When AcTcGe₃ (Pm-3n) is calculated with r2SCAN meta-GGA, the ρ is 8.71 g cm⁻³, the energy of cohesion is 4.70 eV per atom and the N(E_F) is 0.62 per eV per atom.
When the (001) surface of BaGe2 (Pnma) is calculated with r2SCAN meta-GGA, the VBM depth below vacuum is 3.16 eV.
We ran r2SCAN meta-GGA on Ti6TaC7 (R-3) and found that its shear modulus of elasticity is 209 GPa and its Young's modulus is 499 GPa.
We ran r2SCAN meta-GGA on ReIrAl₃ (P4/mmm) (remark: the magnetic order is undecided) and found that its largest atom-resolved magnetic moment is 0.47 μ_B, its magnetization is 0.07 T, its absolute spin polarisation at the Fermi level is 43 % and its energetic preference for ferromagnetism over the lowest-lying alternative ordering is 0.0 meV per magnetic atom.
When the (0001) surface of CsLaAu₂Sb₂ (P6₃/mmc) is calculated with r2SCAN meta-GGA, the work function is 0.87 eV.
When the (-124) surface of Zn₂Ga₂S₅ (P1) is calculated with r2SCAN meta-GGA, the E_surf is 0.61 J m-2.
When Li₂InBS₃ (Pnma) is calculated with r²SCAN+rVV10, the total magnetic moment per atom is 0.00 Bohr magnetons per atom.
We ran r2SCAN meta-GGA on Rb₂CdO₂ (Pbcn) and found that its shear modulus of elasticity is 14 GPa and its Young's modulus is 38 GPa.
We ran r2SCAN meta-GGA on the (21-31) surface of YCo₃B₂ (P6/mmm) and found that its E_surf is 2.54 J m-2.
When Mn5Ge4O18 (P-421m) is calculated with r2SCAN meta-GGA, the cell volume per atom is 9.2 A^3/atom.
When Ca₃Pr₄C₂Br₁₀ (P-1) is calculated with r²SCAN+rVV10, the ρ is 4.51 g cm⁻³ and the energy above the convex hull of competing phases is 83 meV atom⁻¹.
We ran G0W0@r²SCAN on Ba₆BiAl(BO₃)₆ (P-3m1) and found that its quasi-particle gap from single-shot GW is 5.15 eV.
When KYTe2 (R-3m) is calculated with r²SCAN+rVV10, the ρ is 4.55 g cm⁻³, the energy above the convex hull of competing phases is -161 meV atom⁻¹ and the energy of cohesion is 4.23 eV per atom.
We ran r2SCAN meta-GGA on V₇Te (F4₁32) and found that its ρ is 7.13 g cm⁻³, its energy above the convex hull of competing phases is 32 meV atom⁻¹, its energy of cohesion is 4.50 eV per atom and its N(E_F) is 0.76 per eV per atom.
We ran r2SCAN meta-GGA on AcSnGe (I41md) and found that its total magnetic moment per atom is 0.00 Bohr magnetons per atom.
When Zr₃₆Ni₁₁BiN₁₂ (Pmm2) is calculated with r²SCAN, Reuss's bound at 300 K, the bulk modulus (Reuss bound) at 300 K calculated with r²SCAN is 155.6 GPa.
When ScAlO₃ perovskite is calculated with r2SCAN meta-GGA, the static ε_r is 18.2.
We ran r2SCAN meta-GGA on the (110) surface of Ir₂Ga₂Sn (Pbcn) and found that its E_surf is 1.32 J m-2.
We ran an estimate of Ce³⁺'s light (r²SCAN+U ΔSCF and a learned potential's force constants, scaled to measurement) on La2Si2O7 (C2/m) and found that its predicted energy of the 5d–4f luminescence of Ce³⁺ is 3.18 eV.
We ran r2SCAN meta-GGA on Li₃Ga₂Nb₄O₈ (P-3m1) and found that its total magnetic moment per atom is 0.00 Bohr magnetons per atom.
We ran r2SCAN meta-GGA on the (110) surface of Ni₂Cu₂Zn₃Ge (P4/mmm) (remark: on (110), next to Cu and Ni) and found that its DFT-r2SCAN transition-state energy for bond cleavage in H₂ is 0.08 eV and its H₂ dissociated-state energy with the fragments next to each other (r2SCAN meta-GGA) is -0.25 eV.
We ran r²SCAN+rVV10 on CuCdZnTe₃ (C2/m) and found that its ρ is 5.88 g cm⁻³, its energy above the convex hull of competing phases is 115 meV atom⁻¹ and its energy of cohesion is 2.70 eV per atom.
When antifluorite Rb₂O (Fm-3m) is calculated with r2SCAN meta-GGA, the total magnetic moment per atom is 0.00 Bohr magnetons per atom.
We ran r2SCAN meta-GGA on Ba₇O₅(O₂)₂ (P-1) and found that its cell volume per atom is 19.8 A^3/atom.
We ran r2SCAN meta-GGA on monoclinic Eu₂Mo₃O₁₂ and found that its enthalpy of formation is -2.52 eV per atom.
We ran r2SCAN meta-GGA on YPt₃Cu₆Au₃ (Imm2) and found that its enthalpy of formation is -0.35 eV per atom.
When ZnAl₂S₄ (Fd-3m) is calculated with HSE06 hybrid DFT, the computed smallest direct band-gap energy E_g,dir is 3.46 eV.
When Pb2Mn3O8 (R-3m) (orbitals: Mn O Pb) is calculated with r²SCAN+U+rVV10, the proportion of lead p states at the bottom of the conduction band of a free-standing single layer is 9 %.
We ran r²SCAN+rVV10 on RbY₇Te₂₀ (C2/c) and found that its ρ is 6.10 g cm⁻³, its energy above the convex hull of competing phases is 20 meV atom⁻¹ and its energy of cohesion is 4.05 eV per atom.
When CeThO4 (P-3m1) is calculated with r²SCAN+rVV10, the bulk elastic modulus is 183 GPa.
When LiSiB (Pnma) is calculated with r2SCAN meta-GGA, the cell volume per atom is 10.6 A^3/atom.
We ran HSE06 hybrid DFT on Ca₉In₁₀Si₁₂O₄₈ (F222) and found that its computed smallest direct band-gap energy E_g,dir is 4.41 eV.